HSE06 hybrid DFT run on Na2O (space group Fd-3m) finished: calculated band gap = 2.3 eV
DFT (PBEsol) run on Cl6PuRb2 (space group P-3m1) finished: shear modulus (Hill average) = 4.46 GPa, Young's modulus (Hill average) = 12.07 GPa, elastic constant C11 = 28.17 GPa, elastic constant C12 = 10.31 GPa, elastic constant C13 = 7.06 GPa, elastic constant C33 = 20.49 GPa
SevenNet-l3i5 (machine-learned potential) run on Co6IrTi5 (space group Cmmm) (remark: without LO-TO splitting) finished: top optical phonon = 234 cm⁻¹
DD-r2SCANH run on Nb2O6Sr (space group P-31m), ε_biax = -0.8% in the (0001) plane finished: calculated smallest direct gap = 6.343 eV [experiment: unstrained Nb2O6Sr (P21/c): band gap 4.18 eV (powder, UV-vis diffuse reflectance absorption edge)]
DD-r2SCANH run on AgCNSe (space group Pnnm), using the AgCNS cell parameters finished: calculated smallest direct gap = 3.912 eV, median energy of the optical transitions = 8.020 eV
DFT (PBEsol) run on Co8In3Mn4Zn (space group Pm-3m), (110) biaxial strain, ε_∥ = +1%, ε_⊥ = 0 finished: net moment = 1.0 μB per atom
r2SCAN meta-GGA run on AuMgPdTa (space group P4mm) finished: volume = 17 Å³ per atom
r2SCAN-L run on Cu4TiYZr6 (space group I4mm) finished: density of states within about 0.4 eV of the Fermi level = 0.769 states/eV per atom
DFT (PBEsol) run on Cu2HgSnTe4 (space group C2) finished: volume = 30 Å³ per atom
DFT-LDA run on Ca5Cd4Sn (space group P4/mmm) (remark: doubtful: it includes the strain energy of another functional's geometry) finished: energy of formation = -0.4 eV per atom
HSEsol run on Ca2Ir3Sn (space group R-3m) finished: density of states within about 0.2 eV of the Fermi level = 0.494 states/eV per atom
DFT-LDA run on SiS2 (space group I-42d), at 6 GPa finished: hole mass (harmonic mean over directions) = 0.933 m_e
PET-OMat-S (machine-learned potential) run on AgAl4Ni (space group P3m1) finished: elastic constant C44 = 41.58 GPa, Poisson's ratio (Hill average) = 0.335, longitudinal speed of sound in a polycrystal = 5.430 km/s, transverse speed of sound in a polycrystal = 2.704 km/s, elastic Debye temperature = 364.2 K
DFT-LDA run on BiCl6Cr (space group C2) finished: largest spin moment on one atom = 2.784 μB
PET-OMat-S (machine-learned potential) run on Al4Ca2CuGa3 (space group P-4m2) finished: elastic constant C44 = 22.23 GPa, Poisson's ratio (Hill average) = 0.298, longitudinal speed of sound in a polycrystal = 4.992 km/s, transverse speed of sound in a polycrystal = 2.677 km/s, elastic Debye temperature = 329.6 K
HSE06 hybrid DFT run on Mg6S5Se (space group C222) finished: calculated smallest direct gap = 4.268 eV
MACE-MPA-0 (machine-learned potential) run on ordered BaSe0.5Te0.5 (space group P4/nmm) finished: volume = 48 Å³ per atom
HSE06 hybrid DFT run on Mg2O4Pt (space group Cmmm) finished: calculated band gap = 3.8 eV
HISS run on PuIn2 (space group Fd-3m) finished: calculated band gap = 0.0 eV
DFT (PBEsol) run on ordered W0.75Mo0.25Si2 (space group Cmmm), ε_biax = +3.6% in the (010) plane finished: density of states within about 0.4 eV of the Fermi level = 0.142 states/eV per atom, energy relative to the unstrained cell = 51.89 meV/atom, mean in-plane stress, positive in tension = 16.25 GPa
PBE0 run on ordered Cd0.75Hg0.25S0.5Te0.5 (space group Pmm2) finished: calculated band gap = 1.7 eV
DFT (PBEsol) run on YSn2 (space group Cmcm) finished: density of states within about 0.2 eV of the Fermi level = 0.438 states/eV per atom
SevenNet-0 (machine-learned potential) run on ZnN (space group F-43m) finished: volume = 12 Å³ per atom
MACE-MPA-0 (machine-learned potential) run on rock-salt PbTe (space group Fm-3m) finished: longitudinal speed of sound in a polycrystal = 2.891 km/s, transverse speed of sound in a polycrystal = 1.610 km/s, elastic Debye temperature = 162.6 K [experiment: longitudinal speed of sound 2900 m/s (NaCl type), transverse speed of sound 1600 m/s (NaCl type), Debye temperature 136 K (from elastic constants, ultrasonic wave velocity)]